{"formula": "Mn₁₄CrCo", "sg": "P4/mmm", "xc": "r²SCAN", "V/N [A^3/atom]": 10.5}
{"formula": "α-Zn₃P₂", "sg": "P4₂/nmc", "case": "P = 15 GPa", "xc": "GGA-PBEsol", "V/N [A^3/atom]": 15.3, "measured": "Zn3P2 (P42/nmc) at ambient pressure: volume 18.59 Å³/atom (diffraction)"}
{"formula": "Cr₂Co", "sg": "Fd3̄m", "xc": "GGA-PBEsol", "V/N [A^3/atom]": 11.1}
{"formula": "V₁₀MnCuSi₄", "sg": "I4̄2m", "case": "P = 10 GPa", "xc": "r²SCAN", "V/N [A^3/atom]": 12.0}
{"formula": "inverse spinel Mg₂TiO₄", "sg": "Imma", "xc": "rigid-ion Morse (force field)", "V/N [A^3/atom]": 11.0}
{"formula": "WPt₆Ti₅", "sg": "Cmmm", "xc": "PET-OMat-S (machine-learned potential)", "V/N [A^3/atom]": 15.5}
{"formula": "SnHgS2", "sg": "P3m1", "xc": "GGA-PBEsol", "V/N [A^3/atom]": 26.4}
{"formula": "TlGeP", "sg": "P3m1", "xc": "rSCAN", "V/N [A^3/atom]": 26.0}
{"formula": "ordered BBr₁.₅I₁.₅", "sg": "Pm", "case": "P = 8 GPa", "xc": "MACE-MPA-0+D3(BJ) (machine-learned potential)", "V/N [A^3/atom]": 25.4}
{"formula": "MnCo₁₅", "sg": "Pm3̄m", "xc": "vdW-DF2", "V/N [A^3/atom]": 11.9}
{"formula": "MgMnAu₄Zn₂", "sg": "P4/mmm", "xc": "r²SCAN", "V/N [A^3/atom]": 16.2}
{"formula": "CsCl-type MnPd", "xc": "HSE", "remark": "not the ground state", "V/N [A^3/atom]": 15.6, "measured": "volume 15.63 Å³/atom (diffraction)"}